| Crystal | Symmetry | Case | lab value | Functional | Remark | Result |
|---|---|---|---|---|---|---|
| BiSbTe3 | - | Ti at the Sb position (TiSb) in a sheet, 1 of 4 replaced | - | BLYP | doubtful: it includes the strain energy of another functional's geometry | ΔE_sub -1.0 eV |
| ZrSSe | No. 187 | neutral Se vacancy (VSe), 24-atom host supercell, chemical potentials taken from the elemental phases | - | optB88-vdW | doubtful: it includes the strain energy of another functional's geometry | formation energy E_f 2.2 eV |
| Bi4Sb2Te4S5 | - | free-standing 2D crystal | - | GGA-PBEsol | - | average nearest-neighbour interatomic distance 2.774 Å; thickness between the outermost atoms 7.694 Å; lattice parameter a 4.107 Å; b lattice parameter 21.35 Å; average distance from Te to its 3 nearest neighbors 3.049 Å; average distance from S to its 3 nearest neighbors 2.775 Å |
| WMo2Ni2 (100) | No. 12 | slab thickness = 7.9 Å | - | GGA-PBE | - | surface energy per unit area 2.7 J m⁻² |
| chalcopyrite AgGaS2 | I-42d | neutral Ga vacancy, 32-atom cell | - | GGA-PBE | doubtful | M_tot per cell 0.281 μB; maximum local spin moment 0.026 μB |
| K2WBr2Cl4 | No. 139 | - | - | GGA-PBE | - | E_form -1.3 eV/atom |
| PdSn4 | Ccce | (110) surface, 11.2 Å film | - | r²SCAN | - | surface energy per unit area 0.5 J m⁻² |
| AgInTe2 | I-42d | - | volume = 33.02 Å³/atom (diffraction) | PET-MAD-S 1.6 (machine-learned potential) | - | V/N 34 Å3/atom |
| TiBr3 | - | Te at the Br position (TeBr) in a sheet, Te doping level: 4.17% | - | GGA-PBE | - | work function 5.0 eV |
| InSbTe3 | No. 160 | free-standing 2D crystal, 3 layers thick | - | optB88-vdW | doubtful | mean density of states in a window of roughly ±0.2 eV centred on EF 0.134 states/eV per atom |
| Cu | - | (0001) film, about 14 Å thick, with Ag for the outermost Cu | - | DFT-LDA | doubtful | work function 5.0 eV |
| Cu2SnS3 | Cc | (010) surface, 5.8 Å film | - | PBE+D3(BJ) | doubtful: it includes the strain energy of another functional's geometry | surface energy per unit area 0.6 J m⁻² |
| CoPtGeSi (100) | No. 4 | slab thickness = 4.8 Å | - | PET-OMat-S (machine-learned potential) | - | surface energy per unit area 0.7 J m⁻² |
| NbWS3Se | No. 156 | neutral W vacancy (VW), 24 atoms/cell | - | GFN1-xTB (tight binding) | - | mean density of states in a window of roughly ±0.4 eV centred on EF 0.799 states/eV per atom |
| Be6TeS5 | Cm | - | - | GGA-PBEsol | - | V/N 15 Å3/atom |
| ScTaO4 | I-4m2 | - | - | GGA-PBEsol | - | V/N 13 Å3/atom |
| GeSc2SeTe3 (010) | No. 44 | slab thickness = 14.5 Å | - | r²SCAN | - | surface energy per unit area 0.3 J m⁻² |
| Al3Co | No. 221 | - | - | DFT-LDA | - | mass per unit volume 4.469 g/cm3; average nearest-neighbour interatomic distance 2.639 Å; lattice parameter a 3.732 Å; average distance from Al to its 12 nearest neighbors 2.639 Å; average distance from Co to its 12 nearest neighbors 2.639 Å |
| Na4AgCl5 (100) | No. 71 | slab thickness = 8.0 Å | - | PBE+D3 | - | ionization potential 5.6 eV |
| Al4PAs3 | No. 38 | neutral As vacancy (VAs) (site 2 of 2), 32 atoms/cell | - | DFT-LDA | doubtful: the moment doesn't fit the electron count, so bands are partly filled on this k-mesh | M_tot per cell 0.555 μB; maximum local spin moment 0.162 μB |
| PbHgSe2 | No. 160 | - | - | r2SCAN+D3(BJ) | - | lattice parameter a 4.338 Å; c lattice constant 24.07 Å; mass per unit volume 7.185 g/cm3; average nearest-neighbour interatomic distance 2.707 Å; mean spacing of neighbouring layers 8.024 Å |
| YNbO4 | No. 4 | - | - | GGA-PBEsol | - | lattice parameter a 5.158 Å; b lattice parameter 5.177 Å; c lattice constant 5.333 Å |
| BaGa2As2 (010) | No. 14 | slab thickness = 14.8 Å | - | HSE06@PBE | - | ionization potential 3.8 eV |
| In4Al2N5P | No. 8 | Ga at the Al position (GaAl) (site 2 of 2), 1 of 4 replaced | - | GGA-PBEsol | - | ΔE_sub 1.4 eV |
| WMoSi4 | Cmme | - | - | GGA-PBE | - | E_form -0.4 eV/atom |
| In4Se3S | No. 156 | Bi at the Se position (BiSe) (site 1 of 3), 1 of 12 replaced | - | r2SCAN+D3(BJ) | doubtful: it includes the strain energy of another functional's geometry | ΔE_sub 2.3 eV |
| beta-Ga2O3 (100) | No. 12 | slab thickness = 12.1 Å | bulk Ga2O3 (β, C2/m): optical gap = 4.7 eV (single crystal, (100) face, UV transmission) | PBE0@PBE | - | computed Eg 4.4 eV |
| delta′-Ti2N (001) | - | slab thickness = 11.0 Å | - | DFT-LDA | - | surface energy per unit area 2.4 J m⁻² |
| Zn5Se4Te | I-4m2 | (100) surface, 6.2 Å film | - | DFT-LDA | - | CBM depth below vacuum 3.8 eV |
| wurtzite InSb (10-10) | - | slab thickness = 4.0 Å | InSb (F-43m): electron affinity = 4.57 eV | HSE06+D3(BJ) | - | CBM depth below vacuum 3.4 eV |
| MgCuO2 | I41/amd | (001) surface, 6.8 Å film | - | DFT-LDA | - | work function 4.8 eV |
| Nb4PBr | No. 99 | - | - | MACE-MPA-0 (machine-learned potential) | - | E_form -0.4 eV/atom |